Simulation summary

## Ag₃Sb (Pmmn), no spin
r2SCAN+rVV10 results
formation energy: 0.04 eV per atom
experiment: Ag3Sb (Pmmn): formation enthalpy = 0.841 kJ/mol (extrapolated from 350–500 K, at 298 K, by a solid-state galvanic cell)

## ZrTi2Cr3Ge3 (Amm2)
r2SCAN meta-GGA results
density: 6.57 g/cm³
energy above competing phases: 58 meV/atom
cohesive energy: 4.59 eV/atom
states at Fermi level: 0.41 per eV per atom

## GeRuO₄ (P2₁/c)
r2SCAN+U results
formation energy: -1.51 eV per atom

## MgGa2GeO6 (Imma)
r2SCAN meta-GGA results
density: 5.36 g/cm³
energy above competing phases: 45 meV/atom
cohesive energy: 5.01 eV/atom

## VCr₂B₄ (Immm)
r2SCAN meta-GGA results
computed band gap: 0.00 eV

## FeNi6B3 (P63mc)
DFT (PBEsol) results
shear modulus: 77 GPa
Young's modulus: 210 GPa

## HgZn₂In₄Se₉(103̄) (C2)
r2SCAN+rVV10 results
surface energy: 0.57 J/m²

## Y2IrO5 (C2/m)
r2SCAN meta-GGA results
density: 7.02 g/cm³
energy above competing phases: 55 meV/atom
cohesive energy: 6.43 eV/atom
states at Fermi level: 0.07 per eV per atom

## Mn₄Be (Pm3̄m)
r2SCAN meta-GGA results
magnetic moment: 1.07 μB per atom

## AlC (P3m1)
r2SCAN+rVV10 results
volume: 11.6 Å³ per atom

## NaAgMoO₄(010) (Imma)
r2SCAN meta-GGA results
surface energy: 0.46 J/m²

## Y₂MoFe₃ (P6₃/mmc)
DFT (PBEsol) results
shear modulus: 37 GPa
Young's modulus: 102 GPa

## InGa3Te8Cl12 (R32)
r2SCAN+rVV10 results
formation energy: -0.88 eV per atom

## Y2Pt2Te5 (C2/m)
r2SCAN+rVV10 results
density: 7.77 g/cm³
energy above competing phases: 139 meV/atom
cohesive energy: 4.69 eV/atom
states at Fermi level: 0.31 per eV per atom

## NdW₂O₇(001) (I4/mmm)
r2SCAN meta-GGA results
surface energy: 0.11 J/m²

## In₄SnSb₂Se (I4̄2m)
r2SCAN+rVV10 results
bulk modulus: 44 GPa

## AlB (P2/m)
r2SCAN meta-GGA results
density: 2.89 g/cm³
energy above competing phases: 34 meV/atom
cohesive energy: 4.90 eV/atom
states at Fermi level: 0.18 per eV per atom

## LiVCo₂ (Fm3̄m)
r2SCAN meta-GGA results
magnetic moment: 0.00 μB per atom

## FePdGa3 (P3m1)
r2SCAN meta-GGA results
density: 7.99 g/cm³
energy above competing phases: 80 meV/atom
cohesive energy: 3.70 eV/atom
states at Fermi level: 0.36 per eV per atom

## Fe₅Pd (P4/mmm)
r2SCAN meta-GGA results
remark: the magnetic order is undecided
largest atomic moment: 3.15 μB
magnetisation: 2.16 T
size of the spin polarisation at Fermi level: 64 %
lead of parallel spins over the best other order: 1 meV per magnetic atom

## Sr2MnOS3 (P1)
r2SCAN meta-GGA results
formation energy: -2.01 eV per atom

## WCo (P4/mmm)
r2SCAN meta-GGA results
magnetic moment: 0.00 μB per atom

## Hf₂SnO₂(105) (I4/mmm)
r2SCAN meta-GGA results
surface energy: 1.17 J/m²

## Ca₅P₃(100) (Pnma)
r2SCAN+rVV10 results
ionization energy: 2.56 eV